Calculated properties

At the r2SCAN level, Pd2PtBi2 [R-3m] shows a quadrupole coupling size (Bi) of 51.7 MHz and a highest NQR line (Bi) of 8.61 MHz. According to r2SCAN, Ru2MnTi [P4/mmm] has an elastic constant (C11) of 380 GPa, an elastic constant (C12) of 120 GPa, an elastic constant (C13) of 151 GPa, an elastic constant (C33) of 355 GPa, an elastic constant (C44) of 127 GPa and an elastic constant (C66) of 98.4 GPa. At the r²SCAN+rVV10 level, HfY3Sb4 [P2/c] shows a states at the Fermi level of 0.27 per eV per atom. According to r2SCAN, orthorhombic As2O5 has a bulk over shear modulus of 2.10, a longitudinal sound speed of 5.96 km/s, a transverse sound speed of 3.22 km/s, a mean sound speed of 3.59 km/s, a Debye temperature of 464 K and a minimum lattice thermal conductivity of 1.3 W/(m K). Measurements on it find a Debye temperature of 240 K (calorimetric, Debye fit near T = 0.3 theta). According to r2SCAN, Ca4LaO10B3 [Cm] has a volume of 12.9 Å³ per atom. As measured, Ca4LaO10B3 (Cm) has a volume of 13.01 Å³/atom (diffraction). At the r2SCAN level, AgPt4Fe3 [P4/mmm] shows a plasma frequency of 6.46 eV, a rms Fermi velocity of 6.16 ×10⁵ m/s, a resistivity times mean free path of 8.75 ×10⁻¹⁶ Ω m², a lowest plasma frequency of 5.19 eV, a highest plasma frequency of 7.01 eV and a resistivity times mean free path along best axis of 7.02 ×10⁻¹⁶ Ω m². According to r2SCAN, Sn6In2Mg3 [P-1] has an electrons per atom (filled shells, In 5s) of 1.5, a band centre from the Fermi level (filled shells, In 5s) of -4.63 eV, an electrons per atom (filled shells, In 5p) of 1.9, a band centre from the Fermi level (filled shells, In 5p) of -3.69 eV, an electrons per atom (filled shells, Sn 5s) of 1.7 and a band centre from the Fermi level (filled shells, Sn 5s) of -6.80 eV. At the r2SCAN level, TiNbGeC [P-6m2] shows an energy of formation of -0.74 eV per atom. At the HSE06 level, IrCdTeO6 [P-31c] shows a calculated least direct gap of 1.54 eV. At the r2SCAN level, Al2TiZr [P4/mmm] shows a resistivity times mean free path along worst axis of 14.2 ×10⁻¹⁶ Ω m² and a spin polarisation of current of 2 %. At the r2SCAN level, Zn13Eu [Fm-3c] shows a net moment of 0.51 μB per atom. According to r2SCAN, Ag5PdY6 [Cmmm] has a mean Bader charge (Y) of 1.60 e, a mean Bader charge (Pd) of -1.93 e and a mean Bader charge (Ag) of -1.53 e. At the r2SCAN level, InCu2Sm2 [P4/mbm] shows a nearest neighbours (Cu–Cu) of 2.55 Å, a nearest neighbours (Sm–Cu) of 2.92 Å and a nearest neighbours (Cu–In) of 3.04 Å. At the r2SCAN level, La3AsO7 [Cmcm] shows a calculated least direct gap of 3.14 eV. According to r²SCAN+rVV10, C16H14 [C2/c] has a nearest neighbours (C–H) of 1.09 Å and a nearest neighbours (C–C) of 1.46 Å. According to r2SCAN, Pd9Ti2Mg [P4/mmm] has an elastic constant (C11) of 225 GPa, an elastic constant (C12) of 149 GPa, an elastic constant (C13) of 145 GPa, an elastic constant (C33) of 219 GPa, an elastic constant (C44) of 99.4 GPa and an elastic constant (C66) of 105 GPa.